Computed values

Ba₄C₂N₄Br₂ICl (P1) / TM / calculated bandgap energy 3.58 eV
La₂Ni₂Sn (P4/mbm), (100) surface, slab thickness = 11.2 Å / hybrid DFT (HSE06) / electronic density of states near the Fermi level (within about 0.2 eV) 0.443 states/eV per atom
Bi₄V₂O₁₁ (P-1), neutral oxygen vacancy (site 5 of 6), 34-atom cell, μi = μi(pure element) / DFT (PBEsol) / formation energy 4.09 eV
KNaLi₂S₂ (P4mm), neutral lithium vacancy, 24-atom cell, μi = μi(pure element) / hybrid DFT (HSE06) (remark: doubtful: it includes the strain energy of another functional's geometry) / formation energy 3.64 eV
SrTiO3 (P21/m), (010) surface, 7.7 Å film / DFT (r2SCAN) / EA 1.36 eV [measured: SrTiO3 (perovskite, Pm-3m): electron affinity 4.1 eV (single crystal)]
strontium zinc oxide (SrZnO₂) (Pna2₁), (100) surface, slab thickness = 9.4 Å / hybrid DFT (HSE06) / calculated bandgap energy 3.24 eV [measured: SrZnO2 (Pnma): band gap 3.95 eV (nanostructure, optical absorption edge)]
PbRu₂O₆ (P-31m) / MACE-MPA-0 (machine-learned potential) / formation energy per atom -1.15 eV per atom
MgZnSnO₄ (Imma), neutral magnesium-on-tin antisite, supercell of 28 atoms / DFT (PBEsol) (remark: doubtful: the moment doesn't fit the electron count, so bands are partly filled on this k-mesh) / M_tot per cell 0.997 Bohr magnetons / maximum atom-resolved spin moment 0.118 Bohr magnetons
KTiPSe5 (C2/m), (001) surface, 13.1 Å film / hybrid DFT (HSE06) / surface energy σ 0.04 J/m^2
ScCu₉Al₂ (C2/m), neutral aluminum vacancy, 36-atom cell, μi = μi(pure element) / hybrid DFT (HSE06) (remark: doubtful: it includes the strain energy of another functional's geometry) / formation energy 1.79 eV
Hf₂FeCu (Fm-3m), neutral copper-on-hafnium antisite, supercell of 32 atoms / r2SCAN+rVV10 / electronic density of states near the Fermi level (within about 0.4 eV) 0.698 states/eV per atom / spin polarization near the Fermi level -11.10 % / M_tot per cell 3.943 Bohr magnetons / maximum atom-resolved spin moment 1.672 Bohr magnetons
B4AsP3 (P-43m) / MACE-MPA-0 (machine-learned potential) / average volume per atom 12.2 Å³/atom
La₃Ni₄Si₂ (C2/m), (010) surface, slab thickness = 4.0 Å / DFT (r2SCAN) / average nearest-neighbor distance 2.393 Å / separation of the film's two opposite outermost atomic planes 2.820 Å / closest atom–atom distance 2.289 Å
SnGePt₂O₈ (Immm) / DFT (PBEsol) / calculated bandgap energy 0.00 eV
YNi₂GeP (I4mm), neutral native phosphorus interstitial, supercell of 25 atoms / hybrid DFT (HSE06) / electronic density of states near the Fermi level (within about 0.4 eV) 0.313 states/eV per atom
titanium orthosilicate (TiSiO₄) (P-42₁m), (100) surface, slab thickness = 6.6 Å / DFT (r2SCAN) / EA 5.46 eV
RuCu₅ (C2/m), (100) surface, slab thickness = 15.4 Å / hybrid DFT (HSE06) / workfunction 4.63 eV
VSnS₄ (P2/c) / rVV10 / lowest zone-centre optic mode frequency (negative when imaginary) -41.64 cm^-1
HPbOI (Pnma), (010) surface, slab thickness = 6.3 Å / DFT (PBEsol) / calculated direct band gap 2.763 eV
Cd3Hg2Se5 (R3m), (11-20) surface, 6.5 Å film / hybrid DFT (HSE06) / E_vac − E_VBM 5.97 eV
BiSb₃S₆ (P2₁/m), arsenic atom occupying an antimony lattice site (site 1 of 3), x_As = 16.7% / HSEsol / calculated largest energy gap near the Fermi level 1.208 eV / calculated highest occupied to lowest unoccupied eigenvalue gap 1.208 eV
WMoSTe3 (Pm) / HSE06+D3 / lattice constant a 5.877 Å / b-axis lattice constant 3.398 Å / length of lattice vector c 7.306 Å / mass density 8.184 g/cm3 / average nearest-neighbor distance 2.546 Å / mean Te–neighbor distance (3 nearest neighbors) 2.696 Å
In₅AlAs₄Sb₂ (P1), neutral arsenic vacancy (site 4 of 4), 24-atom cell, μi = μi(pure element) / r2SCAN+SOC (remark: doubtful: it includes the strain energy of another functional's geometry) / formation energy 3.01 eV
Au2Ag7 (P-62m), (10-10) surface, 13.7 Å film / hybrid DFT (HSE06) / electronic density of states near the Fermi level (within about 0.2 eV) 0.261 states/eV per atom